First-principles data

Q: What does r²SCAN give for cubic Co4 Nb1 Rh1 (#216)?
A: The electronic DOS in a window of about ±0.4 eV centered on the Fermi energy is 1.003 states/eV per atom, the spin polarisation near the Fermi level is -59.64 % and the highest spin moment of any atom is 1.901 μB.

Q: What does r²SCAN+D3(BJ) give for triclinic As1 Be13 Te12 (#1) (distant dopant pair) (remark: doubtful)?
A: The binding energy E_b of the defect pair (negative for attraction) is 0.013 eV.

Q: What does LDA give for tetragonal Al7 Cu3 Ru4 (#123)?
A: The electronic DOS in a window of about ±0.4 eV centered on the Fermi energy is 0.359 states/eV per atom.

Task: estimate the TM result for a P_S center in trigonal Ag1 S6 Ti3 (#163) (sublattice concentration 1/24).
Answer: electronic DOS in a window of about ±0.4 eV centered on the Fermi energy 0.397 states/eV per atom

Task: estimate the AM05 result for monoclinic O5 Ta2 (#12) (remark: doubtful: it relaxed to a cell whose proportions differ from the given one's by over 8%).
Answer: mean atomic volume 17.0 Å3/atom
As measured, O5 Ta2 (Pmmm) has a volume of 12.73 Å³/atom (diffraction).

Task: estimate the r²SCAN result for MgLa2Zn4In3 (C222).
Answer: electronic DOS in a window of about ±0.4 eV centered on the Fermi energy 0.363 states/eV per atom

Task: estimate the HISS result for a 2D form of monoclinic Cr1 Nb1 S5 (#11) (2 layers thick) (remark: doubtful: the differences between the cells may be largely numerical noise or rounding).
Answer: vacuum work function 5.63 eV

Q: What does r²SCAN+rVV10 give for the monoclinic Ag1 Mn1 O4(0 1 0) surface (#14) (4.2 Å thick film)?
A: The conduction band minimum below the vacuum level is 5.51 eV.

Q: What does PBEsol give for a Va_Li⁰ center (site 1 of 3) in monoclinic Li5 Nb1 O5 (#15) (supercell size: 44 atoms, reference: pure elements)?
A: The formation energy is 4.56 eV.

Task: estimate the HSE06 result for triclinic Al10 Ga13 N25 Pb2 (#1) (distant dopant pair).
Answer: calculated widest DOS gap near the Fermi level E_F 2.134 eV and calculated HOMO-LUMO gap 0.926 eV

Q: What does MS-PBEl give for an In_Ag⁰ center in cubic Ag1 In2 (#225) (24-atom host supercell, In-rich regime) (remark: doubtful: it includes the strain energy of another functional's geometry)?
A: The formation energy is 0.20 eV.

Q: What does HSE06 give for the trigonal Al2 Ge2 Yb1(0001) surface (#164) (6.7 Å thick film) (remark: doubtful: it includes the strain energy of another functional's geometry)?
A: The γ_surf is 0.86 J/m^2.